Calculated properties

We ran r2SCAN on cubic Nb-Ir compound Nb₃Ir (space group Pm3̄n) (-2.4% biaxial strain in the (111) plane) and found that its lattice parameter a is 5.110 Å, its density is 11.74 g/cc, its avg. NN distance rNN is 2.620 Å, its smallest first-neighbour distance of niobium is 2.555 Å, its longest Nb–X distance (X = first-shell neighbor) is 3.212 Å and its εzz (z normal to the (111) plane) is 2.538 %. When unstrained Nb3Ir (A15, Pm-3n) is measured, a = 5.14 Å. When unstrained Nb3Ir (Pm-3n) is measured, the density is 11.52 g/cm³. We ran PET-OMat-S (machine-learned potential) on Pt2NiGa (space group P4/mmm) and found that its incompressibility is 196 GPa. When monoclinic Sc-Co-Sn compound Sc₄Co₂Sn₅ (space group C2/m) is calculated with r2SCAN, the density is 6.454 g/cc, the avg. NN distance rNN is 2.656 Å, the lattice parameter a is 13.43 Å, the b lattice parameter is 4.210 Å, the lattice parameter c is 10.21 Å and the β angle of the conventional unit cell is 127.4 deg. When cubic Cs₆TaNbTe₈ (cesium tantalum niobium telluride) (space group P4̄3m) is calculated with SCAN, the atomic volume is 48.7 Å³ per atom. We ran PBEsol on cubic Si₃N₄ (+1.5% biaxial strain in the (111) plane) and found that its calculated bandgap energy is 2.92 eV. In the lab, unstrained Si3N4 (c (cubic), Fd-3m) shows a band gap of 4.8 eV. We ran PBEsol on trigonal Ag-Cu-In compound Ag₂CuIn (space group P3m1) (at 8 GPa) (remark: doubtful) and found that its mean density of states in a window of roughly ±0.2 eV centred on EF is 0.257 states/eV per atom and its average Fermi velocity is 10.77 10⁵ m/s. We ran r2SCAN on monoclinic Al₄SiO₈ (space group C2/m) and found that its hole eff. mass (directional harmonic avg.) is 5.912 mₑ. We ran PET-OMat-S (machine-learned potential) on monoclinic SnPt₂SeS₂ (space group C2/m) and found that its atomic volume is 21.4 Å³ per atom. We ran PBEsol on trigonal Cd₃Hg₂Zn₃S₈ (cadmium mercury zinc sulfide) (space group P3m1) (-1.5% uniaxial strain along [0001], other dimensions held) and found that its hole eff. mass (directional harmonic avg.) is 0.275 mₑ, its elastic strain energy is 2.174 meV/atom and its uniaxial normal stress (compression negative) is -1.814 GPa. When orthorhombic Ba₂ScBiTi₂O₉ (space group Cmmm) is calculated with PBEsol, the atomic volume is 12.7 Å³ per atom. When monoclinic C₂H₆N₄Se₂ (space group P2₁/c) (+1.5% biaxial strain in the (001) plane) is calculated with DD-RSH-CAM, the calculated smallest direct gap is 3.011 eV. We ran HSE06+D3 on tetragonal SbOBr (space group P4/nmm) (+1.5% biaxial strain in the (001) plane) and found that its calculated bandgap energy is 2.25 eV. When C20H18 (space group C2) (+2.4% biaxial strain in the (001) plane) is calculated with r2SCAN+D3(BJ), the electron band mass is 3.49 mₑ. We ran HSE06 on monoclinic Bi₆Se₅ (bismuth selenide) (space group C2/m) and found that its mean density of states in a window of roughly ±0.4 eV centred on EF is 0.368 states/eV per atom. When orthorhombic AgAlO₂ (-1% biaxial strain in the (001) plane) is calculated with GLLB-SC, the calculated bandgap energy is 2.38 eV. In experiments on unstrained AgAlO2 (Pna21), the band gap is 2.95 eV (powder). We ran PBEsol on monoclinic CuNiCo₂O₄ (copper nickel cobalt oxide) (space group P2/m) (remark: doubtful: two programs disagree under PBEsol) and found that its k (589 nm) is 2.698 and its k (193 nm) is 1.955. When Ag2FeCuSb2O8 (space group P-4) is calculated with HSE06 (remark: doubtful: it relaxed to a cell whose proportions differ from the given one's by over 8%), the net magnetic moment μ is 0.36 μB per atom. We ran optPBE-vdW on rhombohedral In₂Ga₃As₃Sb₂ (space group R3m) and found that its atomic volume is 29.0 Å³ per atom. We ran r2SCAN+D3(BJ) on trigonal IrSF (space group P3m1) and found that its atomic volume is 15.3 Å³ per atom. We ran LDA on cubic Na₃ReH₆ (sodium rhenium hydride) (space group Fm3̄m) and found that its mean density of states in a window of roughly ±0.2 eV centred on EF is 0.448 states/eV per atom, its spin polarisation of the electronic states near the Fermi level is -100 % and its maximum site-projected spin moment is 1.197 Bohr magnetons. When tetragonal NaNbWO₆ (sodium niobium tungsten oxide) (space group P4̄2₁m) (+1% biaxial strain in the (001) plane, other dimensions held) is calculated with r2SCAN (remark: doubtful), the electron band mass is 0.90 mₑ. We ran HSE06 on Cd2ZnSe2Te (space group I-4m2) and found that its calculated smallest direct gap is 1.519 eV. When monoclinic Co₈BC₃ (space group C2/m) (spins ferromagnetic) is calculated with HSE12 (remark: doubtful), the net magnetic moment μ is 0.76 μB per atom. We ran r2SCAN+D3(BJ) on montroydite (HgO) (+0.75% uniaxial strain along [100]) and found that its lattice parameter a is 6.737 Å, its b lattice parameter is 5.478 Å, its lattice parameter c is 3.519 Å, its density is 11.08 g/cc, its avg. NN distance rNN is 2.058 Å and its smallest first-neighbour distance of oxygen is 2.058 Å. In experiments on HgO (Pnma), a = 6.612, b = 5.52, c = 3.521 Å (on the paper's own axes). In experiments on unstrained HgO (montroydite, orthorhombic, Pnma), the density is 11.14 g/cm³. When 3R-NbS₂ (space group R3m) is calculated with r2SCAN+rVV10 (remark: doubtful: the average over energy may be far from the value at the Fermi level itself, and can even change the other way), the mean density of states in a window of roughly ±0.2 eV centred on EF is 0.917 states/eV per atom. We ran r2SCAN on cubic Mg-Ta-Rh compound MgTaRh₂ (space group Fm3̄m) and found that its mean density of states in a window of roughly ±0.2 eV centred on EF is 0.719 states/eV per atom, its average Fermi velocity is 3.309 10⁵ m/s, its C11 is 188.1 GPa, its C12 is 211.9 GPa and its C44 is 90.80 GPa. We ran PBEsol on orthorhombic Na₂CoSe₂ (sodium cobalt selenide) (space group Ibam) (spins parallel) and found that its net magnetic moment μ is 0.56 μB per atom. We ran r2SCAN on Sn3O4 (space group Pbam) and found that its Voigt–Reuss–Hill shear modulus is 20.51 GPa, its polycrystalline Young's modulus (Hill) is 53.62 GPa, its νH is 0.307, its longitudinal acoustic velocity (polycrystalline average) is 3.483 km/s and its aggregate shear-wave velocity VS is 1.836 km/s. When tetragonal CaTa₂O₆ (calcium tantalum oxide) (space group P4/mmm) is calculated with PBEsol, the E_form is -3.06 eV per atom. We ran PET-OMat-S (machine-learned potential) on rhombohedral Sc-Ag-In-Al compound Sc₄Ag₂InAl (space group R3̄m) (remark: without LO-TO splitting) and found that its highest optical phonon frequency at Γ is 263 cm⁻¹. When orthorhombic SbInO₃ (space group Pnma) is calculated with sX-LDA, the strong optical absorption onset E_onset at 10 μm⁻¹ is 3.380 eV, the reflectance R at λ = 589 nm is 16.64 %, the refractive index n (λ = 589 nm) is 2.378, the k (589 nm) is 0.000, the refractive index n (λ = 193 nm) is 2.437 and the k (193 nm) is 1.304. We ran SevenNet-l3i5 (machine-learned potential) on Fe4CoNi15 (space group P4/mmm) (remark: without LO-TO splitting) and found that its highest optical phonon frequency at Γ is 281 cm⁻¹.